compound  symmetry  case  method  remark  result  measured
Fe1 Ti1  Pm-3m  (110) surface plane, 12.4 Å film  WC  -  calculated band gap 0.00 eV  bulk Fe1 Ti1 (CsCl type, Pm-3m): band gap 0 eV (a metal, no gap)
ordered In0.5Al0.5P0.5As0.5  Cc  (010) surface plane, 4.1 Å film  HSE06@PBE  -  calculated Eg^dir 2.707 eV  -
ordered Ge1.5Si1.5N4  Imm2  neutral silicon monovacancy (6-fold site), 28-atom cell, from the pure elements  MACE-MPA-0 (machine-learned potential)  -  formation energy 9.09 eV  -
α-cristobalite-like CO2  -  -  PBEsol  -  atomic volume 7.6 Å³ per atom  CO2 (Pa-3): volume 14.82 Å³/atom (150 K, diffraction)
Al1 As2 Cu1 Li2  R3m  (11-20) surface plane, 4.1 Å film  PBE  -  calculated Eg^dir 1.344 eV  -
La1 O3 Y1  P-3m1  (11-20) surface plane, 3.8 Å film  LDA  -  calculated band gap 2.76 eV  -
As5 Ga6 Sb1  R3  -  PET-OMAD-S (machine-learned potential)  -  bulk modulus B0 60 GPa  -
VCl3  R-3  sheet, 2 layers  r2SCAN  -  calculated band gap 0.55 eV  VCl3 (R-3): band gap 2.08 eV (film, 1 layer, 4.3 K, scanning tunnelling spectroscopy)
AgBiBa6N2  P-6m2  -  PET-OMAD-S (machine-learned potential)  doubtful: the cell and its end members may not have kept one structure  alloy formation enthalpy from the P63/mmc parent compounds BiBa3N and AgBa3N 14.18 meV/atom  -
O2 Ru1  P42/mnm  chlorine atom occupying an oxygen lattice site, 1 in 16  LDA  doubtful: it includes the strain energy of another functional's geometry  energy of substitution 2.63 eV  -
ordered Ge0.5Si0.5O2  Cmmm  (010) surface plane, 6.1 Å film  PBE0@PBE  -  conduction band minimum below the vacuum level 4.58 eV  -
wurtzite InSb  P63mc  (10-10) surface, 15.9 Å film  PBEsol  -  mean nearest-neighbour distance 2.803 angstrom; z_max − z_min of the slab's atomic positions 13.91 angstrom; minimum interatomic distance 2.750 angstrom  -